Computed values

Crystal; Symmetry; Case; Theory; Remark; Result; experiment
ordered Hf0.25Zr0.75O2; Amm2; (001) biaxial strain, ε = -1.5%; DFT (PBE); -; computed smallest direct gap 4.303 eV; -
ordered Ge0.25Si0.75; C2/m; pressurized to 3 GPa; PET-OMat-S (machine-learned potential); without LO-TO splitting; highest zone-center phonon frequency 513 cm⁻¹; Ge0.25Si0.75 (diamond-type random alloy, Fd-3m): highest zone-centre phonon 502 cm⁻¹ (film, 300 K, Raman scattering)